magnesite (CMgO3), neutral vacant Mg site, 40 atoms per supercell by PBE+D3(BJ) → M_tot per cell 2 μ_B, largest on-site spin moment 0.105 μ_B
fluorite-type Al2Cu, (111) face, slab thickness = 13.2 Å by LDA → electronic DOS in a window of about ±0.2 eV centered on the Fermi energy 0.398 states/eV per atom
WSSe (R3m), sheet, 1 layer by PBE+D3(BJ) (remark: doubtful) → average electron effective mass 0.65 m₀
monoclinic As2Mo (No. 12) by GGA-PBEsol → electronic DOS in a window of about ±0.2 eV centered on the Fermi energy 0.346 states/eV per atom
tetragonal IrPt4 (No. 87), (001) face, slab thickness = 7.9 Å by GGA-PBE → average nearest-neighbour interatomic distance 2.711 Å, slab thickness between the outermost nuclei 5.830 Å, shortest interatomic distance 2.683 Å
Fe2TeSO8F2 (C2) by B3LYP → computed maximum bandgap in the neighbourhood of the Fermi energy 3.822 eV, computed energy gap between occupied and unoccupied states 3.822 eV, largest on-site spin moment 3.996 μ_B
monoclinic O4SiZr (No. 5) by r²SCAN+SOC → V/N 16 Å³ per atom [measured: O4SiZr (I41/amd): volume 10.94 Å³/atom (diffraction)]
trigonal BaCa2S3 (No. 164), (11-20) face, slab thickness = 4.1 Å by PBE+D4 → computed minimum direct band gap 2.877 eV
orthorhombic CSi3 (No. 44), (110) face, slab thickness = 12.9 Å by r²SCAN → average nearest-neighbour interatomic distance 1.887 Å, slab thickness between the outermost nuclei 12.25 Å, shortest interatomic distance 1.776 Å
orthorhombic AsGa2P (No. 31), (100) face, slab thickness = 5.9 Å by MS2 → computed minimum direct band gap 1.507 eV [measured: GaP0.5As0.5 (alloy, F-43m): smallest direct gap 2.04 eV (polycrystal, 1e+17 carriers per cm³, 300 K, electroreflectance)]
NiAs2 (C2/c) by GGA-PBEsol → V/N 17 Å³ per atom [measured: NiAs2 (Pnnm): volume 16.29 Å³/atom (diffraction)]
In2AlPSb2 (Cm), (010) surface, 6.6 Å film by HSE → ionization potential 5.4 eV
alpha′-Ga2S3 (No. 9), (010) face, slab thickness = 6.6 Å by HSE06@PBE → EA 3.8 eV
Hf3S5Se, atomically thin sheet by GGA-PBE → computed maximum bandgap in the neighbourhood of the Fermi energy 1.213 eV, computed energy gap between occupied and unoccupied states 1.213 eV
AlB2-type B2Zr (No. 191), (11-20) face, slab thickness = 9.4 Å by RPBE (remark: doubtful: the k-mesh, or the interpolation on it, may be too coarse) → electronic DOS in a window of about ±0.2 eV centered on the Fermi energy 0.417 states/eV per atom
orthorhombic GeO4Si (No. 65), (010) face, slab thickness = 9.2 Å by WC → ionization potential 7.5 eV